First-principles data

- La6InSn2 intermetallic (P-62m, #189), (10-10) surface plane, thickness t = 22.6 Å: LDA (remark: doubtful: it includes the strain energy of another functional's geometry) surface energy γ 0.95 J/m2
- Mn2Fe2Co (Fmmm), (010) surface, 5.9 Å film: SOGGA (remark: doubtful) WF 4.77 eV
- TlSbO4 (Cmmm, #65): GW (G0W0@r²SCAN) computed E_g 1.03 eV
- Pd2In3 intermetallic (P-3m1, #164), tin replacing palladium, sublattice concentration 1/12: optB88-vdW (remark: doubtful: it includes the strain energy of another functional's geometry) energy of substitution 1.79 eV
- NiSiP2 (P-4m2, #115), neutral antisite silicon on the phosphorus sublattice, 32-atom host supercell: PBEsol+DMFT max. long-lived d moment (PM state) 0.087 μB, largest instantaneous d-shell magnetic moment 1.021 μB
- Ti4N3 (titanium nitride) (I4/mmm, #139): optB86b-vdW N(E) within ~0.4 eV of E_F 0.554 states/eV per atom
- Ti2Nb2MoNi (P4mm): vdW-DF-C09 N(E) within ~0.4 eV of E_F 1.097 states/eV per atom
- chalcopyrite CuInSe2 (I-42d), Cl substituting for Se, 1 in 16: r²SCAN cell parameter a 5.831 Å, lattice parameter c 11.76 Å, avg. dopant–NN distance (4 neighbors) 2.822 Å, ΔV/V (per-atom volumes) 1.729 %
- Zr4TiNbN6 (P3m1), neutral N vacancy (site 6 of 6), 48-atom cell: PBEsol N(E) within ~0.4 eV of E_F 0.375 states/eV per atom
- RuPtP (ruthenium platinum phosphide) (F-43m, #216): r²SCAN cell parameter a 5.571 Å, density ρ 12.57 g/cm³, avg. NN distance r_NN 2.412 Å, shortest interatomic distance 2.412 Å
- Sr2AgPdNi4Au4 (C2): r²SCAN (remark: doubtful) mixing enthalpy with respect to P-6m2 Sr2AgPdAu8 and P-6m2 Sr2AgPdNi8 5.628 meV atom⁻¹
- Cr3Si4 (chromium silicide) (I4/mmm, #139): PBEsol bulk modulus B_0 218 GPa
- L12 Pd3Ti (Pm-3m, #221), tungsten replacing titanium, sublattice concentration 1/8: HSE12s N(E) within ~0.4 eV of E_F 0.633 states/eV per atom
- copper molybdate-III(100), thickness t = 4.6 Å: r²SCAN (remark: not the ground state) avg. NN distance r_NN 1.747 Å, slab thickness d between the centres of the outermost atoms 4.840 Å, shortest interatomic distance 1.702 Å
- AcScO3 (actinium scandium oxide) (Imma, #74), zirconium replacing actinium, sublattice concentration 1/8: r²SCAN+D3(BJ)-ATM total magnetic moment per cell 1 μB
- ScIn4GaN6 (Cm), neutral Sc-on-In antisite (site 3 of 4), 36-atom cell, from the pure elements: LDA (remark: doubtful: it includes the strain energy of another functional's geometry) formation enthalpy -3.46 eV
- Ag5Al4 intermetallic (I4/mmm, #139): EAM (force field) G_VRH 29.63 GPa, Young's modulus (Voigt–Reuss–Hill average) 81.37 GPa, single-crystal elastic constant C11 158.0 GPa, single-crystal elastic constant C12 72.66 GPa, single-crystal elastic constant C13 93.27 GPa, single-crystal elastic constant C33 128.9 GPa
- Zr7TaCo2Ni2 intermetallic (Cmm2, #35): SOGGA11 (remark: doubtful: it includes the strain energy of another functional's geometry) mixing enthalpy with respect to Cmme Ta4CoNi and Cmme Zr4CoNi 8.298 meV atom⁻¹
- SnSiC4N8 (P-43m, #215): PBEsol (remark: doubtful: two programs disagree under PBEsol) formation energy from the elements 0.08 eV/atom
- CaIn2Bi2 intermetallic (P6_3/mmc, #194), tantalum replacing calcium, sublattice concentration 1/6: PBEsol (remark: doubtful: the moment doesn't fit the electron count, so bands are partly filled on this k-mesh) total magnetic moment per cell 1.182 μB, maximum site-projected spin moment 0.531 μB
- Zr2PdSi2 (zirconium palladium silicide) (Immm, #71): PBEsol V/N 16.6 Å3/atom
- L21 AlFeCo2: PBEsol N(E) within ~0.4 eV of E_F 0.452 states/eV per atom, DOS spin polarization near E_F -3.92 %, maximum site-projected spin moment 2.737 μB; vs expt.: CoFe0.5Al0.5 (Pm-3m): ordered moment = 2.68 μB (film, 10 nm, for Fe, 300 K, XMCD sum rules)
- CoNi2 intermetallic, (0001)-oriented film, ~12 Å thick ({111} of the parent cubic lattice), outermost Ni replaced by Pt: PBEsol+DMFT max. long-lived d moment (PM state) 1.113 μB, largest instantaneous d-shell magnetic moment 1.694 μB, m*/m_band 2.378
- MgY2Ag intermetallic (P4/mmm, #123): LDA (remark: doubtful: it includes the strain energy of another functional's geometry) formation energy from the elements -0.20 eV/atom